HSE06@PBE predicts that a (001)-oriented B1 ZnO surface (8.7 Å film) has an ionization energy of 6.62 eV. Experimentally, ZnO (P63mc) has an ionisation energy of 7.82 eV (photoemission threshold).
HSE06@PBE predicts that a (010)-oriented ordered Ge0.5Si0.5O2 surface (space group Cmmm) (9.2 Å film) has an ionization energy of 8.87 eV.
r²SCAN gives the (11-20) surface of CaAlAs (space group P3m1) (9.9 Å film) an ionization energy of 3.68 eV.
LDA+SOC gives a sheet of 3R-WS2 (space group R3m) (1 layer) an ionization energy of 5.73 eV. Experimentally, WS2 (R3m) has an ionisation energy of 5.74 eV (film, 1 layer).
PBE0@PBE gives a (100)-oriented ordered Ga0.25Al0.75N surface (space group Pmn2_1) (7.8 Å film) an ionization energy of 6.99 eV.
GGA-PBEsol predicts that a (001)-oriented wolframite-type TaScO4 surface (5.2 Å film) has an ionization energy of 6.64 eV.
DFT-LDA gives a (100)-oriented PdPtF8 surface (space group C2) (6.7 Å film) an ionization energy of 8.90 eV.
GGA-PBE gives a (001)-oriented ordered Ge0.8Si0.2 surface (space group C2/m) (11.0 Å film, hydrogen-capped) an ionization energy of 4.77 eV.